{"compound": "ilmenite-type manganese(II) titanate", "method": "MS2", "volume [Å³/atom]": 11, "experiment": "volume 10.89 Å³/atom (diffraction)"}
{"compound": "orthorhombic iodine", "system": "on the r2SCAN+rVV10 structure", "method": "HSE06 with spin-orbit coupling", "calculated minimum vertical gap between the valence and conduction bands [eV]": 1.81, "experiment": "band gap 1.3 eV"}
{"compound": "dibismuth trimolybdenum dodecaoxide (Bi2Mo3O12)", "space_group": "#14", "method": "r2SCANh", "formation energy per atom [eV per atom]": -1.9}
{"compound": "layered LCO", "space_group": "#166", "method": "DFT (LDA)", "remark": "without LO-TO splitting", "highest Γ-point phonon frequency [cm^-1]": 604, "experiment": "highest zone-centre phonon 595 cm⁻¹ (rhombohedral layered, Raman spectroscopy)"}
{"compound": "zircon-type yttrium orthophosphate", "method": "r2SCAN+D3", "formation energy per atom [eV per atom]": -3.3}
{"compound": "Tl2Hg3Te4", "space_group": "#15", "method": "DFT-PBEsol", "formation energy per atom [eV per atom]": -0.2}
{"compound": "dimolybdenum trisulfide (Mo2S3)", "space_group": "#11", "method": "DFT-PBEsol", "magnetization M [μ_B/atom]": 0.0}
{"compound": "tetragonal CsPb2Br5", "space_group": "I4/mcm", "system": "on the r2SCAN+rVV10 structure", "method": "HLE17", "calculated minimum vertical gap between the valence and conduction bands [eV]": 3.92}
{"compound": "A15 triniobium aluminide", "method": "PET-OMat (a learned potential that was trained on PBE), at its own relaxed structure and not DFT's", "volume [Å³/atom]": 18}
{"compound": "La5Si3", "space_group": "#140", "method": "vdW-DF-cx", "μ_spin(La) [μB]": 0.00}
{"compound": "Pb3O4", "space_group": "P42/mbc", "method": "r2SCAN+rVV10", "a [Å]": 8.815, "c [Å]": 6.596, "experiment": "a = 8.815, c = 6.565 Å (minium)"}
{"compound": "manganese bismuth telluride (Bi2MnTe4)", "space_group": "#166", "method": "HSEsol", "calculated E_gap [eV]": 1.1, "experiment": "band gap 0.17 eV (single crystal, 30 K, infrared interband onset)"}
{"compound": "Rb5Li6B11O22", "space_group": "#5", "system": "on the r2SCAN structure", "method": "DD-RSH-CAM with spin-orbit coupling", "calculated E_gap [eV]": 9.0}
{"compound": "orthorhombic terbium manganite", "method": "LAK", "a [Å]": 5.879, "lattice parameter b [Å]": 7.468, "c [Å]": 5.343, "experiment": "a = 5.838 Å (295 K, neutron diffraction, on the paper's own axes)"}
{"compound": "zinc-blende ZnTe", "method": "revPBE+D3", "static k value": 11, "experiment": "static permittivity 9.7 (cubic, 298 K)"}
{"compound": "wurtzite cadmium selenide", "method": "revPBE", "volume [Å³/atom]": 31, "experiment": "volume 28.05 Å³/atom (diffraction)"}
{"compound": "cristobalite-type BPO4", "space_group": "I-4", "system": "on the r2SCAN structure", "method": "DD-RSH-CAM", "calculated E_gap [eV]": 12.4}
{"compound": "zero-dimensional perovskite tetracesium lead hexabromide", "method": "PBE0", "calculated minimum vertical gap between the valence and conduction bands [eV]": 5.49, "experiment": "optical gap 3.9 eV (Pb2+ A-band transition energy)"}
{"compound": "β-Ti3Au", "method": "LAK", "μ_spin(Ti) [μB]": 0.00}
{"compound": "1T-tin(IV) sulfide", "system": "on the r2SCAN+rVV10 structure", "method": "r2SCAN with spin-orbit coupling, by independent particles and with the shift to HSE06's gap, at 589 nm", "refractive index": 2.83, "birefringence": 0.108, "experiment": "refractive index 2.85 (in the basal plane), size of the birefringence 0.69 (CdI2 type, single crystal, at 690 nm)"}
{"compound": "Gd4GaSbS9", "space_group": "#41", "method": "HSE06+D3", "calculated E_gap [eV]": 3.2, "experiment": "band gap 2.41 eV (orthorhombic)"}
{"compound": "CrB-type ScSi", "space_group": "Cmcm", "method": "PBE+D3", "formation energy per atom [eV per atom]": -0.9}
{"compound": "rock-salt rubidium bromide", "space_group": "#225", "method": "r2SCAN0", "G_iso [GPa]": 7.20, "Young's modulus of a randomly oriented polycrystal [GPa]": 18.5, "Poisson coefficient ν in the isotropic approximation": 0.284, "elastic stiffness coefficient c11 [GPa]": 34.8, "elastic stiffness coefficient c12 [GPa]": 4.0, "elastic stiffness coefficient c13 [GPa]": 4.0, "experiment": "shear modulus 6.46 GPa (NaCl structure, polycrystal, 298 K, Voigt-Reuss-Hill average of single-crystal constants, from single-crystal elastic constants), Young's modulus 16.71 GPa (NaCl structure, polycrystal, 298 K, Voigt-Reuss-Hill average of single-crystal constants, from single-crystal elastic constants), Poisson's ratio 0.298 (NaCl structure, polycrystal, 298 K, Voigt-Reuss-Hill average of single-crystal constants, from single-crystal elastic constants), C11 31.85 GPa (rock salt, single crystal), C12 4.74 GPa (NaCl structure, single crystal, 4.2 K, adiabatic)"}
{"compound": "fct iron platinum", "method": "DFT (r2SCAN)", "longitudinal sound speed [km s⁻¹]": 4.74, "transverse sound velocity vt [km s⁻¹]": 2.43, "θ_Debye [K]": 334, "experiment": "FePt (L1_0, P4/mmm): Debye temperature 340 K (correlated Debye model)"}